Simulation summary

## BeGa2O4 in Pnma
DFT (r2SCAN) results
bulk modulus K: 220 GPa

## Mg3GeTe in P3m1
HSE06 with spin-orbit coupling where it matters, at 300 K results
density of states effective mass for electrons m_de with the HSE06 hybrid functional: 0.55 m_0

## ordered Rb0.25K0.5Na2.25Bi in P4/mmm
r2SCAN+rVV10, quasi-harmonic to first order results
mean linear thermal expansion coefficient at 300 K from r2SCAN: 41.9 ×10⁻⁶ K⁻¹
thermodynamic Gruneisen parameter γ_th at T = 300 K from the r2SCAN meta-GGA: 1.79
thermal pressure coefficient αK_T at 300 K calculated with r²SCAN: 2.43 MPa/K

## K4Ba3Bi7O21 in P4/mmm
r2SCAN+rVV10 results
minimum plasma energy over polarizations: 3.30 eV
E_p,mid/E_p,max of the three principal plasma energies: 1
flat-surface solar absorptance: 62 %
visible light transmittance of a film 200 nm thick: 8 %
Q_LSP (−ε′/ε″) at 555 nm: 0.00
reflectance at 555 nm: 11 %

## AgMg2ScS4 in Cmmm
r2SCAN+rVV10 results
atomic volume: 18 Å^3/atom

## actinium oxide in C2/m, temperature: 300
DFT (r2SCAN) results
phonon thermal conductivity along the c axis at 300 K from r2SCAN Boltzmann transport calculations: 1.49 W/m·K

## Nb3B4Se in P-6m2
DFT (r2SCAN) results
net magnetic moment μ: 0.0 Bohr magnetons per atom

## CaLa2Te4 in I-42d
r2SCAN+rVV10 results
atomic volume: 32 Å^3/atom

## Re7Ir in P-6m2
DFT (r2SCAN) results
bulk modulus K: 394 GPa

## YNiSb in P63mc, temperature: 300
Boltzmann equation in PET-MAD, on a structure that the potential relaxed and DFT didn't results
relative coherence contribution to the lattice thermal conductivity at 300 K (BTE, machine-learned potential): 5.31 %
MLIP-BTE ratio of four-phonon to total scattering for heat-conducting modes at T = 300 K: 8.3 %
phonon MFP at 50% of cumulative κ_L at 300 K from the Boltzmann transport equation with an MLIP: 13.9 nm
lattice contribution to the a-axis thermal conductivity at 300 K (MLFF + BTE): 3.57 W/m·K
lattice thermal conductivity along the b axis at 300 K from the Boltzmann transport equation with a machine-learning potential: 3.57 W/m·K
lattice thermal conductivity κ_L in the c direction at 300 K from the phonon BTE with a machine learning interatomic potential: 3.16 W/m·K
observed: YNiSb (F-43m): thermal conductivity = 2.3 W/(m K) (300 K, lattice part)

## ordered GaSb0.5P0.5 in I-42d
DFT (r2SCAN) results
E_form: -0.3 eV atom⁻¹

## Ge2SiH2SeCl2 in P21/c
hybrid DFT (HSE06) results
computed direct gap E_g^dir: 1.87 eV
computed E_gap with SO coupling: 1.79 eV

## Y2S3 in Pnma
r2SCAN+rVV10 results
computed direct gap E_g^dir: 0.92 eV
observed: Y2S3 (monoclinic, P21/m): band gap = 2.58 eV

## MoReSi2 in P-6m2, (20-23) facet
DFT (r2SCAN) results
surface energy: 2.6 J/m2

## aluminium oxyhydroxide in R3m
DFT (r2SCAN) results
static dielectric constant κ: 7

## strontium metaborate in P21/c
DFT (r2SCAN) results
bulk modulus K: 117 GPa

## Sc2Hg2O in Fd-3m
r2SCAN+rVV10 results
bulk modulus K: 91 GPa

## LuCuO3 in Pnma
r2SCAN+U results
E_form: -2.3 eV atom⁻¹

## LaYNi2O7 in Imma
r2SCAN+U results
atomic volume: 11 Å^3/atom

## LuTaV2O6 in R3
r2SCAN+U results
computed bandgap: 1.8 eV

## BaSr2PbTe4 in Pmm2
r2SCAN+rVV10 results
E_form: -1.6 eV atom⁻¹

## CsNaSn2Sb2 in R3m
Boltzmann equation in r2SCAN+rVV10 results
coherence fraction κ_C/(κ_P + κ_C) at 300 K from r2SCAN BTE calculations: 6.49 %
ratio of maximum to minimum directional lattice thermal conductivity at 300 K from the Boltzmann transport equation with the r2SCAN functional: 1.69
κ_lat along the lowest-conductivity axis (T = 300 K, BTE, r²SCAN): 0.72 W/m·K
mean fractional phonon linewidth at T = 300 K from r²SCAN Boltzmann transport calculations: 3.45 %
orientation-averaged phonon thermal conductivity at 300 K from r²SCAN Boltzmann transport calculations: 1.05 W/m·K

## Zr2O3S in Pcca
hybrid DFT (HSE06) results
computed direct gap E_g^dir: 2.02 eV

## ordered ZnGe0.5Si0.5As2 in I-4, (121) facet
DFT (r2SCAN) results
surface energy: 0.8 J/m2